Simulation summary

| formula | symmetry | case | functional | average volume per atom [Å³/atom] | experiment |
|---|---|---|---|---|---|
| monoclinic GeSi2N4 | Pm | -0.8% strain applied along the [100] axis | GFN1-xTB (tight binding) | 12 | - |
| trigonal ordered Mg0.25Zn0.75O | P3m1 | biaxially strained by -1% in the (0001) plane | rigid-ion Morse (force field) | 12 | - |
| β-indium(III) iodide | - | biaxially strained by -3% in the (001) plane | rev-vdW-DF2 | 42 | - |
| trigonal Sr2H3I | P-3m1 | -1% strain applied along the [1-100] axis | LDA | 18 | - |
| BaMnZn2 | P4/mmm | spins ferromagnetic | PBE | 22 | - |
| trigonal CoZr3Ni2Si3 | P3m1 | biaxially strained by -2% in the (0001) plane | PBE | 17 | - |
| cubic RuSi2 | Fm-3m | - | PET-OMat-S (machine-learned potential) | 15 | - |
| trigonal Ga5AlN5P | P3m1 | biaxially strained by +4.5% in the (0001) plane | PBE | 14 | - |
| tetragonal LaFeSi | P4/nmm | +0.5% strain applied along the [110] axis | MACE-MPA-0 (machine-learned potential) | 20 | - |
| rhombohedral HfTaC2 | R-3m | - | vdW-DF-cx | 12 | - |
| hexagonal NbPCl | P-6m2 | under 3 GPa | PBE+D3(BJ) | 18 | - |
| rhombohedral Li2SbPO6 | R-3 | - | r²SCAN+rVV10 | 9 | - |
| tetragonal SnWO5 | I4mm | - | PBE | 19 | - |
| cubic potassium hexachlororhenate | - | - | MACE-MPA-0 (machine-learned potential) | 29 | volume 26.64 Å³/atom (diffraction) |
| orthorhombic MnGeS2 | Pmmm | - | PET-OMat-S (machine-learned potential) | 19 | - |
| cubic barium zirconate | - | biaxially strained by -0.8% in the (110) plane | PET-OMAD-S (machine-learned potential) | 14 | unstrained BaZrO3 (Pm-3m): volume 14.73 Å³/atom (diffraction) |